Calculated properties

Bi2PdO4 [I4mm] was studied in r2SCAN+rVV10, where its net moment equals 0.00 μB/atom. Within r2SCAN+U, Fe3O2(BO3) [P2/m] (remark: the magnetic order is undecided) is found to have a net moment of 0.00 μB/atom. the Sr-Ca-Mg-In compound Sr2Ca3Mg4In [R-3m, No. 166] was studied in PBE, where its net moment equals 0.00 μB/atom. Mo5Sb4 [I4/m] was studied in r2SCAN, where its net moment equals 0.00 μB/atom. the lithium calcium beryllium nitride Li2CaBeN2 [P-421m, No. 113] was studied in r2SCAN, where its net moment equals 0.00 μB/atom. Within r2SCAN, Ba3Ca3GaBi2 [P-62m] is found to have a net moment of 0.11 μB/atom. the potassium bismuth hafnium sulfide KBiHfS4 [Cm, No. 8] was studied in r2SCAN+rVV10, where its net moment equals 0.00 μB/atom. Within r2SCAN+rVV10, lithium ozonide (LiO3) [Imm2, No. 44] is found to have a net moment of 0.00 μB/atom. Within r2SCAN, β-sodium ferrite is found to have a net moment of 0.00 μB/atom. When NaFeO2 (R-3m) is measured, the saturation moment per atom is 1.25 μB (in a saturating field, pulsed-field magnetization to 25 T). K2PtTe2 [Immm] was studied in r2SCAN+rVV10, where its net moment equals 0.00 μB/atom. the Mg-Pd-Hg-In compound MgPd3HgIn [P3m1, No. 156] was studied in r2SCAN, where its net moment equals 0.00 μB/atom. the cesium titanium telluride Cs2TiTe3 [Cmcm, No. 63] was studied in r2SCAN+rVV10, where its net moment equals 0.00 μB/atom. CuScP2Se6 [P-31c, No. 163] was studied in r2SCAN, where its net moment equals 0.00 μB/atom. the Lu-Co-Pd compound Lu12Co5Pd2 [Imm2, No. 44] was studied in r2SCAN, where its net moment equals 0.02 μB/atom. Within r2SCAN+U, the strontium manganese oxide Sr4MnO5 [I4/m, No. 87] is found to have a net moment of 0.00 μB/atom. Within PBE, the praseodymium ruthenium aluminum boride PrRu2Al2B [P4/mmm, No. 123] (remark: 4f moments left out) is found to have a net moment of 0.00 μB/atom. Within PBE, the Re-Ni-Ir compound ReNi2Ir [I-4m2, No. 119] is found to have a net moment of 0.00 μB/atom. Within r2SCAN+rVV10, K3Au3Bi2 [Cmce] is found to have a net moment of 0.00 μB/atom. ZrTa7SeS [P4/nmm] was studied in PBE, where its net moment equals 0.00 μB/atom. anti-K2NiF4-type Ba4As2O was studied in r2SCAN, where its net moment equals 0.00 μB/atom. the sodium mercury arsenide NaHgAs [P63/mmc, No. 194] was studied in PBE, where its net moment equals 0.00 μB/atom. Within r2SCAN, the Mn-Fe-Au compound MnFe2Au [P4/nmm, No. 129] is found to have a net moment of 0.00 μB/atom. Within r2SCAN+U, the lead titanium technetium oxide Pb2TiTcO6 [Pc, No. 7] is found to have a net moment of 0.00 μB/atom. Within PBE, strontium hexafluorosilicate (SrSiF6) [R-3, No. 148] is found to have a net moment of 0.00 μB/atom. Within r2SCAN+U, Ca2TaVO6 [P21/m] is found to have a net moment of 0.00 μB/atom. anticotunnite cesium sulfide was studied in PBE, where its net moment equals 0.00 μB/atom. the calcium platinum germanide Ca2Pt2Ge [C2/c, No. 15] was studied in r2SCAN, where its net moment equals 0.00 μB/atom. GaSiBr3 [P2/m, No. 10] was studied in r2SCAN+rVV10, where its net moment equals 0.00 μB/atom. BaLaCuNiO5 [P4/mmm, No. 123] was studied in r2SCAN, where its net moment equals 0.07 μB/atom. BeAl2S4 [Fd-3m] was studied in HSEsol, where its net moment equals 0.00 μB/atom. Within r2SCAN+U, the barium manganese niobium oxide Ba4Mn2Nb2O11 [Pm, No. 6] is found to have a net moment of 0.00 μB/atom. BaMgNH [R-3m, No. 166] was studied in r2SCAN, where its net moment equals 0.00 μB/atom.